We ran PBEsol on BaSrZnO3 (Imm2, No. 44) (under 3 GPa pressure) and found that its atomic volume is 15.7 Å^3/atom.
When niobium pentoxide (Pmmn, No. 59) is calculated with PBEsol, the atomic volume is 13.9 Å^3/atom. When Nb2O5 (C2/c) is measured, the volume is 11.91 Å³/atom (diffraction).
We ran PET-OMAD-S (machine-learned potential) on moissanite-6H (silicon carbide) ((0001)-plane biaxial strain: +1.6%) and found that its atomic volume is 10.6 Å^3/atom. In experiments on unstrained SiC (6-layer polytype, P63mc), the volume is 10.36 Å³/atom (diffraction).
We ran PET-OMat-S (machine-learned potential) on RhFe4 (R-3m, No. 166) and found that its atomic volume is 11.7 Å^3/atom.
When Ta3NbS10 (Pm, No. 6) is calculated with LDA, the atomic volume is 23.4 Å^3/atom.
We ran PBE on trigonal tellurium and found that its atomic volume is 35.1 Å^3/atom. Measurements on it find a volume of 33.94 Å³/atom (diffraction).
When silver copper sulfide (Cmcm, No. 63) (uniaxial [100] strain of +2.4%) is calculated with PBEsol, the atomic volume is 17.6 Å^3/atom. In the lab, unstrained AgCuS (Cmcm) shows a volume of 18.00 Å³/atom (diffraction).
We ran PBE on In7Ga (Cmmm, No. 65) (uniaxial [100] strain of -0.75%) and found that its atomic volume is 26.4 Å^3/atom.
When InScAl2N4 (P3m1, No. 156) is calculated with r2SCAN, the atomic volume is 12.7 Å^3/atom.
We ran MACE-MPA-0 (machine-learned potential) on Mg2ZrTiO6 (I4mm) and found that its atomic volume is 14.5 Å^3/atom.
When rock-salt titanium nitride ((001)-plane biaxial strain: -2%) is calculated with GFN1-xTB (tight binding), the atomic volume is 9.0 Å^3/atom. When unstrained TiN (Fm-3m) is measured, the volume is 9.51 Å³/atom (diffraction).
We ran PBE+U on EuFe9Ga2 (I41/amd, No. 141) and found that its atomic volume is 14.1 Å^3/atom.
When MgPbO2 (P4mm, No. 99) is calculated with vdW-DF-C09, the atomic volume is 16.9 Å^3/atom.
When Hf (Fm-3m) is calculated with PBEsol (remark: doubtful), the atomic volume is 21.5 Å^3/atom. In experiments on Hf (P63/mmc), the volume is 22.38 Å³/atom (diffraction).
We ran LDA on B2 MgLi (Pm-3m) and found that its atomic volume is 18.8 Å^3/atom.
We ran PBEsol on InAlSb2 (P3m1, No. 156) (P3m1 configuration, 33% heteroatomic pairs) and found that its atomic volume is 31.9 Å^3/atom.
We ran PBEsol on AgCuAl (I4mm, No. 107) (under 16 GPa pressure) and found that its atomic volume is 12.8 Å^3/atom.
When rock-salt tantalum carbide (Fm-3m, No. 225) is calculated with WC, the atomic volume is 11.0 Å^3/atom. As measured, TaC (Fm-3m) has a volume of 11.04 Å³/atom (diffraction).
When Tl3AsO3 (R3m) is calculated with TPSS, the atomic volume is 21.3 Å^3/atom.
When molybdenum (P63/mmc, No. 194) is calculated with r2SCAN, the atomic volume is 16.0 Å^3/atom. Experimentally, Mo (Im-3m) has a volume of 15.58 Å³/atom (diffraction).
When wurtzite copper(I) iodide (P63mc, No. 186) (uniaxial [0001] strain of +0.8%) is calculated with PBE, the atomic volume is 28.2 Å^3/atom. Experiment gives unstrained CuI (P63mc) a volume of 28.51 Å³/atom (diffraction).
When NiFe (Pm-3m) is calculated with LDA, the atomic volume is 10.6 Å^3/atom. Measurements on NiFe (P4/mmm) find a volume of 11.49 Å³/atom (diffraction).
We ran PET-OMat-S (machine-learned potential) on R-phase bismuth ferrite (under 7.5 GPa pressure) and found that its atomic volume is 12.1 Å^3/atom. As measured, BiFeO3 (R3c) at ambient pressure has a volume of 12.36 Å³/atom (296 K, diffraction).
When hcp magnesium ((10-10)-plane biaxial strain: -1.5%) is calculated with r2SCAN, the atomic volume is 21.9 Å^3/atom. Experiment gives unstrained Mg (P63/mmc) a volume of 23.79 Å³/atom (diffraction).
We ran MACE-MPA-0 (machine-learned potential) on In5AlP4As2 (P3m1, No. 156) and found that its atomic volume is 26.5 Å^3/atom.
We ran SevenNet-l3i5 (machine-learned potential) on Co2GaSn (P4/mmm, No. 123) (under 3 GPa pressure) (remark: doubtful: it relaxed to a cell whose proportions differ from the given one's by over 8%) and found that its atomic volume is 13.5 Å^3/atom.
We ran CHGNet 0.3.0 (machine-learned potential) on chalcopyrite copper gallium diselenide (I-42d, No. 122) and found that its atomic volume is 22.6 Å^3/atom. Measurements on it find a volume of 21.76 Å³/atom (293 K, diffraction).
We ran PBEsol on HgZn2SeTe2 (P3m1, No. 156) (under 4 GPa pressure) and found that its atomic volume is 26.4 Å^3/atom.
When Sr2BiNbO6 (P4/mmm) is calculated with PBE, the atomic volume is 15.6 Å^3/atom.
We ran rVV10 on ZnGeO2 (P4/nmm, No. 129) and found that its atomic volume is 14.1 Å^3/atom.
We ran PBE on Al2In2BiAs2Sb (Pmm2, No. 25) and found that its atomic volume is 30.4 Å^3/atom.
We ran PBE+U on La4MnFe3O12 (P-1, No. 2) and found that its atomic volume is 12.5 Å^3/atom.